Simulation summary

NbMoC2 (space group P6_3/mmc)
functional: DFT (PBEsol)
formation energy per atom: -0.09 eV/atom

silicon diselenide (space group Ibam)
functional: HSE06+D3
theoretical energy band gap: 2.94 eV
expt.: SiSe2 (phase not stated): band gap 2.4 eV

Na2SrSeS (space group P3m1), SL with (m, n) = (3, 3)
functional: DFT (r2SCAN)
CBM effective mass: 0.28 m_0

FeCo2Ir2ZnGa2 (space group P4/mmm), SL with (m, n) = (2, 2)
functional: DFT (LDA)
net magnetic moment μ: 0.57 μB per atom

BaSrMg2P2H2 (space group P3m1), SL with (m, n) = (2, 2)
functional: TASK
CBM effective mass: 0.80 m_0

SnGeSi6 (space group I-4), SL with (m, n) = (3, 3)
functional: PET-MAD-S 1.6 (machine-learned potential)
volume per atom: 22.1 Å³ per atom

HfPtCo4 (space group F-43m)
functional: SevenNet-0 (machine-learned potential)
G_Hill: 49.50 GPa
Young's modulus (Voigt–Reuss–Hill average): 137.4 GPa
c11: 272.1 GPa
c12: 171.1 GPa
c44: 48.84 GPa
highest zone-center phonon frequency of the computed cell: 278.7 1/cm

TiSnS4 (space group P222_1), SL with (m, n) = (2, 2)
functional: DFT (r2SCAN)
formation energy per atom: -0.84 eV/atom

purple plague (AuAl2) (space group Fm-3m)
functional: DFT (LDA)
electronic density of states near the Fermi level (within about 0.4 eV): 0.299 states/eV per atom

MgZrO3 (space group R3c)
functional: SevenNet-l3i5 (machine-learned potential)
volume per atom: 11.9 Å³ per atom

CuO (space group P42/mmc)
functional: DFT (PBEsol)
electronic density of states near the Fermi level (within about 0.4 eV): 0.567 states/eV per atom
G_Hill: 24.18 GPa
Young's modulus (Voigt–Reuss–Hill average): 69.15 GPa
c11: 221.3 GPa
c12: 88.83 GPa
c13: 144.0 GPa
expt.: CuO (C2/c): shear modulus 47 GPa (polycrystal, measured elastic data extrapolated to full density), Young's modulus 125 GPa (polycrystal, measured elastic data extrapolated to full density)

Cr4AsP (space group P4/nmm), SL with (m, n) = (2, 2)
functional: DFT (r2SCAN)
remark: not the ground state; doubtful
volume per atom: 15.7 Å³ per atom

MgCdAt4 (space group P222_1), SL with (m, n) = (2, 2)
functional: PET-MAD-S 1.6 (machine-learned potential)
remark: doubtful: it relaxed to a cell whose proportions differ from the given one's by over 8%
formation energy per atom: -0.89 eV/atom

SrMgCu2 (space group P4/mmm)
functional: WC
electronic density of states near the Fermi level (within about 0.4 eV): 0.450 states/eV per atom

ZnHgAs2P2 (space group R3m), SL with (m, n) = (2, 2)
functional: SCAN+rVV10
electronic density of states near the Fermi level (within about 0.4 eV): 0.254 states/eV per atom

LaRhBC (space group P4/nmm)
functional: DFT (PBEsol)
volume per atom: 14.4 Å³ per atom

Ca2Rh2SiGeN2 (space group P4mm), 1 + 1 superlattice
functional: DFT (r2SCAN)
formation energy per atom: -1.01 eV/atom

Y3AsTe2 (space group P-3m1)
functional: MACE-MPA-0 (machine-learned potential)
volume per atom: 27.7 Å³ per atom

TiNb (space group P-6m2), SL with (m, n) = (1, 1)
functional: DFT (PBEsol)
volume per atom: 17.3 Å³ per atom

TaVPd (space group P4mm), 1 + 1 superlattice
functional: PET-OMat-S (machine-learned potential)
G_Hill: 53.61 GPa
Young's modulus (Voigt–Reuss–Hill average): 146.3 GPa
highest zone-center phonon frequency of the computed cell: 249.4 1/cm
Hill-averaged Poisson ratio: 0.365
longitudinal sound velocity vl (polycrystalline): 4.593 km s⁻¹
transverse acoustic velocity vT in polycrystalline form: 2.119 km s⁻¹

NbNi2 (space group Immm)
functional: DFT (r2SCAN)
formation energy per atom: -0.22 eV/atom

LaAg2AlPb (space group P4/mmm), 2 + 2 superlattice
functional: MS-PBEl
electronic density of states near the Fermi level (within about 0.4 eV): 0.451 states/eV per atom

Sn3Pb3Se2Te4 (space group Pm)
functional: hybrid DFT (HSE06)
formation energy per atom: -0.41 eV/atom

LaAuIn3 (space group I4mm)
functional: DFT (PBEsol)
formation energy per atom: -0.52 eV/atom

Nb2Mo5W5 (space group P2/c), 2 + 2 superlattice
functional: DFT (r2SCAN)
formation energy per atom: -0.05 eV/atom

YInN (space group P3m1), 4 + 4 superlattice
functional: PET-OMat-S (machine-learned potential)
formation energy per atom: -0.51 eV/atom

LiLuPdGe (space group F-43m)
functional: DFT (PBEsol)
Hill-averaged Poisson ratio: 0.307
longitudinal sound velocity vl (polycrystalline): 4.178 km s⁻¹
transverse acoustic velocity vT in polycrystalline form: 2.203 km s⁻¹
θD from the mean sound velocity: 290.8 K

MoNi3Pd4 (space group P-4m2)
functional: PET-OMat-S (machine-learned potential)
c44: 93.61 GPa
highest zone-center phonon frequency of the computed cell: 229.0 1/cm
Hill-averaged Poisson ratio: 0.338
longitudinal sound velocity vl (polycrystalline): 5.122 km s⁻¹
transverse acoustic velocity vT in polycrystalline form: 2.536 km s⁻¹
θD from the mean sound velocity: 354.4 K

CoNiIr4Si4 (space group P-3m1), SL with (m, n) = (2, 2)
functional: AM05
volume per atom: 13.1 Å³ per atom

YLuH2ClI3 (space group P3m1), SL with (m, n) = (2, 2)
functional: rVV10
hole conductivity effective mass (directional harmonic mean): 1.603 m_0

BaFeCoP2 (space group I-4m2)
functional: DFT (PBEsol)
electronic density of states near the Fermi level (within about 0.4 eV): 0.536 states/eV per atom
G_Hill: 68.04 GPa
Young's modulus (Voigt–Reuss–Hill average): 167.0 GPa
c11: 217.3 GPa
c12: 63.79 GPa
c13: 60.33 GPa

Co2AsTe2, sheet, two layers, parallel, Te over Te
functional: rVV10
work function φ: 4.75 eV